DFT results

cuprous ferrite (CuFeO₂) (C2/m), ε_biax = +1.2% in the (001) plane / PBEsol / net spin moment 0.00 Bohr magnetons per atom; vs observed: unstrained CuFeO2 (delafossite, rhombohedral, R-3m): saturation moment per atom = 1.25 μB (powder, in a saturating field, 8 K, pulsed-field magnetization)
Mg₂AsBiO₆ (R3), at the lattice parameters of Mg₂ScBiO₆ / r2SCAN / mh* (harmonic average over directions) 2.579 m₀ / GH 67.18 GPa / VRH-averaged elastic modulus E 173.2 GPa / single-crystal elastic constant C11 254.5 GPa / single-crystal elastic constant C12 99.11 GPa
Ti₂Al₃Co₃ (R3̄m) / PET-OMat-S (machine-learned potential) / GH 76.94 GPa / VRH-averaged elastic modulus E 194.8 GPa / single-crystal elastic constant C11 255.3 GPa / single-crystal elastic constant C12 74.25 GPa / single-crystal elastic constant C13 82.10 GPa / single-crystal elastic constant C33 260.1 GPa
InSnSb (F4̄3m) / PBEsol / average volume per atom 30.1 Å³/atom
SiO2 (P212121), +1% biaxial strain in the (010) plane / r2SCAN / calculated band gap Eg 6.29 eV; vs observed: unstrained SiO2 (quartz, P3121): band gap = 9.0 eV (approximate)
K2In (P6/mmm) / PBEsol / ΘD (elastic) 122.7 K
NbMo₂Pt₂Si₆ (Cm) / PET-OMat-S (machine-learned potential) (remark: without LO-TO splitting) / maximum zone-center phonon frequency (no LO-TO splitting) 380 cm^-1
CaAg₂Se₄ (I4₁/a), pressure: 3 GPa / PBEsol / average volume per atom 22.1 Å³/atom
B1 niobium(IV) carbide / SevenNet-l3i5 (machine-learned potential) / average volume per atom 11.4 Å³/atom; vs observed: volume = 11.16 Å³/atom (diffraction)
BaSrLaFeO6 (F-43m) / MACE-MPA-0 (machine-learned potential) (remark: not the ground state) / average volume per atom 14.9 Å³/atom
MoReTe4 (P21/m) / rev-vdW-DF2 / DOS near EF (about ±0.4 eV) 0.456 states/eV per atom
tungsten (W) (I4/mmm) / BLYP / DOS near EF (about ±0.2 eV) 0.747 states/eV per atom / mean Fermi speed 6.880 10⁵ m/s
Fe₂Co₇ (P6̄2m) / PBEsol / average volume per atom 10.5 Å³/atom
Au₅Zn₃ (P4/mmm), pressure: 20 GPa / r²SCAN+D3(BJ)+SOC / average volume per atom 14.2 Å³/atom
Fe₅Co₃ (I4/mmm) / BLYP / DOS near EF (about ±0.2 eV) 0.552 states/eV per atom / spin polarisation of the electronic states near the Fermi level -48.33 % / largest on-site spin moment 2.665 μB
La₂PtP₂ (P6₃/mmc) / SevenNet-l3i5 (machine-learned potential) / average volume per atom 23.9 Å³/atom